Q: What does DFT-PBEsol give for MgZnSe2 (P3m1, no. 156)?
A: The incompressibility is 55 GPa.

Task: estimate the RPBE result for AlB2-type ZrB2 (at 5 GPa).
Answer: calculated bandgap energy 0.00 eV

Task: estimate the DFT (r2SCAN) result for PbAg2S2 (P-3m1, no. 164) (remark: doubtful: it includes the strain energy of another functional's geometry).
Answer: formation energy -0.31 eV atom⁻¹

Task: estimate the DFT-PBEsol result for rock-salt CdO (+0.75% biaxial strain in the (111) plane).
Answer: frequency of the lowest Γ-point optical mode (negative values denote imaginary frequencies) 243.7 1/cm

Task: estimate the DFT-PBEsol result for LaH (P63/mmc, no. 194).
Answer: in-plane ρλ product 13.51 10⁻¹⁶ Ω m² and out-of-plane (c-axis) ρλ product 14.26 10⁻¹⁶ Ω m²

Q: What does DFT-PBEsol give for CaCd2P2 (P-3m1, no. 164)?
A: The frequency of the lowest Γ-point optical mode (negative values denote imaginary frequencies) is 76.12 1/cm, the orientation-averaged phonon thermal conductivity at room temperature is 3.566 W m⁻¹ K⁻¹, the phonon thermal conductivity κ_ph in the plane normal to c at room temperature is 3.818 W m⁻¹ K⁻¹, the κ_L along the c axis at room temperature is 3.062 W m⁻¹ K⁻¹ and the isotopically pure lattice thermal conductivity κ_pure at room temperature, averaged over x, y and z is 3.615 W m⁻¹ K⁻¹.

Q: What does mBJ give for antifluorite Li2Te (Fm-3m) (-1.2% uniaxial strain along [111])?
A: The conduction-band effective mass is 0.39 m0.

Task: estimate the DFT-PBEsol result for AuCd (P63/mmc, no. 194) (remark: doubtful).
Answer: mass density 11.92 g/cc
As measured, AuCd (trigonal, P31m) has a density of 14.02 g/cm³ (298 K, X-ray density, X-ray diffraction).

Q: What does DFT-PBEsol give for PtCu (Pmmn, no. 59)?
A: The total EPC strength λ is 0.275 and the conduction-electron mean free path at room temperature is 11.87 nm.

Task: estimate the GFN1-xTB (tight binding) result for zinc-blende BP (+3.38% shear strain between [110] and [001]).
Answer: calculated bandgap energy 1.94 eV
Measurements on unstrained BP (zinc blende, F-43m) find a band gap of 2.0 eV.

Q: What does DFT-PBEsol give for β-PbF2 (at 10 GPa) (remark: without LO-TO splitting)?
A: The ω_max(Γ) is 296 1/cm.
Measurements on PbF2 (Fm-3m) at ambient pressure find a highest zone-centre phonon of 257 cm⁻¹ (300 K, Raman scattering).

Task: estimate the DFT-PBEsol result for D022 NbAl3 (I4/mmm, no. 139) (at 10 GPa) (remark: doubtful).
Answer: resistivity ρ at 300 K 15.3 uOhm cm

Q: What does GFN1-xTB (tight binding) give for Ag (Fm-3m) (at 9 GPa)?
A: The volume per atom is 17.7 Å3/atom.
As measured, Ag (Fm-3m) at ambient pressure has a volume of 17.05 Å³/atom (293 K, diffraction).

Q: What does PET-OMat-S (machine-learned potential) give for Cd2STe (P-4m2, no. 115)?
A: The volume per atom is 31.0 Å3/atom.

Q: What does DFT-PBEsol give for MgPb2S2Se (I4/mmm, no. 139)?
A: The volume per atom is 24.0 Å3/atom.

Q: What does DFT (LDA) give for CuAu-ordered GaAlN2 (+0.8% biaxial strain in the (001) plane)?
A: The conduction-band effective mass is 0.28 m0.